Computed values

[HSE06+D3] HgF in I4/mmm, at 8 GPa: lattice parameter a = 3.420 Å, lattice parameter c = 11.10 Å, ρ_calc = 11.23 g/cm^3, volume change = -15.41 % [expt.: HgF (I4/mmm) at ambient pressure: density 8.73 g/cm³ (288 K); HgF (calomel type (D3_1), I4/mmm) at ambient pressure: a = 3.66, c = 10.9 Å]
[r²SCAN] ZnMg2P2 in P3m1: enthalpy of formation = -0.64 eV per atom
[GGA-PBEsol] InZnY2 in P4/mmm, ε = +2.4% along [001], all other strain components zero: lowest zone-centre optic mode frequency (negative when imaginary) = 98.20 cm-1
[r²SCAN] LiH3S2 in C2/m (remark: doubtful): hole effective mass (harmonic mean over directions) = 1.409 m_e
[HSE12s] Zn2CdSe2Te in P3m1: calculated energy gap = 0.84 eV
[HSE] PdAuZn10 in C2/m: enthalpy of formation = -0.18 eV per atom
[PET-OMat-S (machine-learned potential)] MgZnSSe in P63mc: mean atomic volume = 23.4 Å³/atom
[GGA-PBEsol] scheelite-type YVO4 in I41/a: mean atomic volume = 11.6 Å³/atom [expt.: YVO4 (I41/amd): volume 13.28 Å³/atom (diffraction)]
[HSE] Cd5SSeTe3 in R3m, +1.6% uniaxial strain along [0001], other dimensions held: mean distance to the closest neighbouring atom = 2.713 Å, shortest center-to-vertex distance in the Se coordination polyhedron = 2.675 Å, distance from selenium to the furthest atom in its first coordination sphere = 2.722 Å
[GGA-PBEsol] ordered ScTe0.5Se1.5 in P1, under biaxial strain of -3% in the (010) plane: energy difference ΔE with respect to the unstrained lattice = 10.17 meV atom⁻¹, half-trace of the in-plane stress tensor (compression negative) = -2.346 GPa
[r²SCAN] Mn6Zn2CN in Fm-3m: lattice parameter a = 7.956 Å, average distance from C to its 6 nearest neighbors = 1.987 Å, average distance from N to its 6 nearest neighbors = 1.991 Å
[r²SCAN] GaCuC4P2N2 in Cmm2 (remark: doubtful): electron effective mass m* = 1.62 m_e
[r²SCAN] MoW2Ta in Pm: enthalpy of formation = -0.09 eV per atom
[r²SCAN] Al4PAs2Sb in I-4: bulk elastic modulus = 73 GPa
[OFR2] AlCu5Ag2 in I4/mmm (remark: doubtful: it includes the strain energy of another functional's geometry): enthalpy of formation = 0.01 eV per atom
[GGA-PBEsol] AlWTi in I4mm (remark: doubtful): phonon-limited basal-plane resistivity at room temperature = 67.00 μΩ cm, c-axis electron-phonon resistivity at room temperature = 203.3 μΩ cm, electron-phonon coupling constant λ = 0.924, electronic mean free path ℓ at room temperature = 1.447 nm
[LDA] Al4InZn3La2 in Amm2: near-Fermi-level density of states (DOS, window half-width ≈ 0.2 eV) = 0.218 states/eV per atom
[HSE] BeNaAs in P-6m2: calculated E_g^dir = 1.922 eV
[PBEsol+DMFT] GeTiO4 in C2221: maximum long-time d-shell magnetic moment in the paramagnetic phase = 0.043 μB, max. instantaneous d moment = 1.207 μB
[r²SCAN] white tin (tin), +1.5% [110] uniaxial strain: resistivity ρ at 300 K = 11.2 μΩ cm [expt.: unstrained Sn (I41/amd): resistivity 11.5 μΩ cm (293 K, bulk)]
[r²SCAN] Au5Ag in P4/mmm, on the lattice of Au5Cu: lowest zone-centre optic mode frequency (negative when imaginary) = 45.71 cm-1
[SOGGA11] In2AgAsS2 in I-4m2, external pressure of 4 GPa: mean atomic volume = 25.5 Å³/atom
[r²SCAN] TiLiTe2 in P-3m1, fixed LiScTe2 cell: mean distance to the closest neighbouring atom = 2.926 Å, average distance from the Ti site to its 6 nearest neighbors = 2.885 Å
[GGA-PBEsol] LiLuC in F-43m, on the lattice of LiScC: calculated energy gap = 0.61 eV
[rVV10] BiBr3 (bismuth bromide) in C2/m, +1% (001) biaxial strain, out-of-plane dimension fixed: energy difference ΔE with respect to the unstrained lattice = 0.705 meV atom⁻¹, half-trace of the in-plane stress tensor (compression negative) = 0.304 GPa
[r²SCAN] alpha-Pd3Nb, under biaxial strain of -0.5% in the (110) plane: mean atomic volume = 15.2 Å³/atom [expt.: unstrained Pd3Nb (I4/mmm): volume 14.90 Å³/atom (diffraction)]
[r²SCAN] MnRu in R-3m, fixed NiMn cell: mean distance to the closest neighbouring atom = 2.484 Å, average distance from the Ru site to its 12 nearest neighbors = 2.624 Å
[DD-RSH-CAM] LaScO3 in Imma: calculated E_g^dir = 6.713 eV [expt.: LaScO3 (Pnma): band gap 6.0 eV (onset of optical conductivity)]
[PET-OMat-S (machine-learned potential)] YRb2KI6 in R-3: bulk elastic modulus = 9 GPa
[r2SCAN+D3(BJ)] ScAs3S6 in R3m, on the lattice of ScAs3Se6: mean distance to the closest neighbouring atom = 2.565 Å, average distance from the S site to the atoms in its nearest-neighbour shell = 2.637 Å
[r²SCAN] CaSn3PbS5 in Imm2 (remark: doubtful: the cell and its end members may not have kept one structure): mixing energy relative to CaPb4S5 and CaSn4S5 in the Immm structure = -0.548 meV atom⁻¹
[MACE-MPA-0 (machine-learned potential)] NiCoZr2 in P21/m, under biaxial strain of -1% in the (001) plane: energy difference ΔE with respect to the unstrained lattice = 1.398 meV atom⁻¹, half-trace of the in-plane stress tensor (compression negative) = -1.384 GPa